First-principles data

r2SCAN+D3(BJ)-ATM predicts that chalcopyrite lithium indium diselenide (space group #122) has a V/N of 25.9 Å³/atom.
hybrid DFT (HSE06) predicts that InAl2GaP2Bi2 (space group #38) has a V/N of 27.0 Å³/atom.
r2SCAN+D3(BJ) predicts that Y2SH4 (space group #166) has a V/N of 11.7 Å³/atom.
DFT-PBEsol predicts that NaCuAsO4 (space group #82) has a V/N of 13.9 Å³/atom. In the lab, NaCuAsO4 (P21/c) shows a volume of 12.06 Å³/atom (293 K, diffraction).
DFT (r2SCAN) predicts that Ba2Al6BiSb (space group #38) has a V/N of 26.5 Å³/atom.
HSE03 gives Ti2VCN2 (space group #44) a V/N of 9.2 Å³/atom.
hybrid DFT (HSE06) gives CaInGeH (space group #156) a V/N of 20.5 Å³/atom.
WC predicts that PtAu2Cu9 (space group #164) has a V/N of 12.7 Å³/atom.
MACE-MPA-0 (machine-learned potential) gives Mg4ZnS2Te2Se (space group Cm) a V/N of 27.4 Å³/atom.
DFT-PBEsol predicts that BaHBrCl (space group #6) (ε_biax = -1% in the (001) plane) has a V/N of 25.6 Å³/atom.
r2SCAN+D3(BJ) gives Ge2STeSe2 (space group #8) a V/N of 30.6 Å³/atom.
r2SCAN+D3(BJ) predicts that Zr3V3Au2 (space group R32) has a V/N of 17.3 Å³/atom.
DFT-PBEsol gives ordered Sr0.5Ca0.5Te (space group #160) a V/N of 33.9 Å³/atom.
AM05 gives V2MoAl (space group #40) a V/N of 13.9 Å³/atom.
DFT (LDA) predicts that ordered Ge1.5Si1.5C (space group #25) (under 1.5 GPa) has a V/N of 15.3 Å³/atom.
DFT-PBEsol predicts that InB3SbAs3 (space group Pm) has a V/N of 17.7 Å³/atom.
hybrid DFT (HSE06) gives chalcopyrite CuInS2 (space group I-42d) (-3% biaxial strain in the (100) plane) a V/N of 21.1 Å³/atom. When unstrained CuInS2 (I-42d) is measured, the volume is 21.22 Å³/atom (diffraction).
HSE12 gives CaMg2Cu3 (space group P4/mmm) a V/N of 18.3 Å³/atom.
DFT (r2SCAN) predicts that TiNiCu2 (space group P4/nmm) has a V/N of 12.4 Å³/atom.
DFT (r2SCAN) gives CsCuS (space group Cmcm) (+1.2% uniaxial strain along [010]) a V/N of 33.9 Å³/atom.
DFT (r2SCAN) gives Sr5MgN2Sb2 (space group #139) a V/N of 26.0 Å³/atom.
PET-MAD-S 1.6 (machine-learned potential) gives InAl3P2Sb2 (space group #35) a V/N of 25.9 Å³/atom.
r2SCAN+D3(BJ) predicts that calcium diazenide (CaN2) (space group #139) has a V/N of 12.4 Å³/atom.
DFT (r2SCAN) gives Au3Ag2 (space group #12) (ε_biax = -1.2% in the (001) plane) a V/N of 17.3 Å³/atom.